Calculations on Fe2AlN3 (P3m1) with r2SCAN+rVV10 yield a V/N of 10.8 Å³ per atom.

Calculations on a (100)-oriented surface of Na3SbS4 (C2) with LDA yield a specific surface energy of 0.30 J/m^2.

With r2SCAN, we obtain for Ga8As7P (F-43m) a crystallographic density Dx of 5.15 g/cc, a ΔE vs. competing phases of 3 meV/atom and a crystal binding energy relative to isolated atoms of 3.35 eV per atom.

With r2SCAN, we obtain for LaPrNi8Ru2 (C222) a V/N of 14.8 Å³ per atom.

Experimentally, NiP2 (C2/c) has a density of 4.62 g/cm³. Calculations on monoclinic NiP2 (C2/c) (no spin) with r2SCAN yield a crystallographic density Dx of 4.54 g/cc and a crystal binding energy relative to isolated atoms of 4.22 eV per atom.

With r2SCAN, we obtain for Pt3Al2Si4 (P-3m1) a crystallographic density Dx of 8.58 g/cc, a ΔE vs. competing phases of 23 meV/atom, a crystal binding energy relative to isolated atoms of 5.43 eV per atom and an electronic density of states at the Fermi level N(EF) of 0.23 per eV per atom.

With r2SCAN+rVV10, we obtain for CsMgScSe2S (Cmc2_1) a V/N of 28.0 Å³ per atom.

When V2O5 (Pmmn) is measured, the formation enthalpy is -373 kcal/mol (298 K). With r2SCAN, we obtain for shcherbinaite (V2O5) a heat of formation of -2.47 eV per atom.

Calculations on Na2ThBr4Cl2 (P4_2/mnm) with r2SCAN yield a net magnetization of 0.00 Bohr magnetons per atom.

With r2SCAN, we obtain for a single copper impurity atom in Ti2TaNbC4 (I-4m2) a solution enthalpy ΔH_sol of copper of 3.05 eV, a copper solution energy E_sol at saturation of 3.05 eV, a volume change per Cu solute atom of 8.6 Å³ and an enthalpy of solution at saturation relative to that from the pure element of 0.00 eV.

Calculations on Si4P2S5 (P4_2/mcm) (carriers: electrons) with HSE06 with spin-orbit coupling where it matters, over all directions yield a CBM effective mass of 3.29 m_e.

Calculations on Ru8Cu (P-3m1) with r2SCAN yield a net magnetization of 0.00 Bohr magnetons per atom.

With derived from HSE06, and from the study of self-trapping (r2SCAN, with the carrier's self-interaction removed), with any spin-orbit correction, we obtain for CsRbNaTlF6 (F-43m) a computed band gap (including any spin-orbit correction) minus the self-trapped electron level depth of 2.53 eV.

With r2SCAN, we obtain for CdSe3I2 (P-1) a V/N of 36.4 Å³ per atom.

Calculations on BaPb2TeSe2 (P-3m1) with r2SCAN+rVV10 yield a heat of formation of -1.17 eV per atom.

Calculations on a (101)-oriented surface of Zr5Al13Ge2 (Immm) with r2SCAN yield a specific surface energy of 1.69 J/m^2.

Calculations on Na2LiSbTe3 (P2_13) with r2SCAN+rVV10 yield a heat of formation of -0.74 eV per atom.

Calculations on In2Al(BO3)3 (P-3c1) with HSE06 yield a V/N of 9.6 Å³ per atom.

With r2SCAN, we obtain for a (01-13)-oriented surface of Hf6(CN2)C2N3 (P-3m1) a specific surface energy of 1.72 J/m^2.

Calculations on ordered In0.875Al0.125As (P-42m) with r2SCAN+rVV10 yield a net magnetization of 0.00 Bohr magnetons per atom.

Calculations on Hf3Sn2N2 (P-3m1) with r2SCAN yield a crystallographic density Dx of 11.47 g/cc, a crystal binding energy relative to isolated atoms of 6.13 eV per atom and an electronic density of states at the Fermi level N(EF) of 0.315 per eV per atom.

In the lab, WSe2 (P63/mmc) shows a volume of 20.15 Å³/atom (diffraction). With r2SCAN+rVV10, we obtain for 2H-WSe2 (P63/mmc) a V/N of 20.7 Å³ per atom.

Calculations on La2NiBi (Pnma) with r2SCAN+rVV10 yield a maximum local magnetic moment of 0.07 μB, a saturation magnetization of 0.00 T and an absolute spin polarisation at the Fermi level of 0.00 %.

With r2SCAN, we obtain for a (031)-oriented surface of Mg4AgP3 (Imm2) a specific surface energy of 0.69 J/m^2.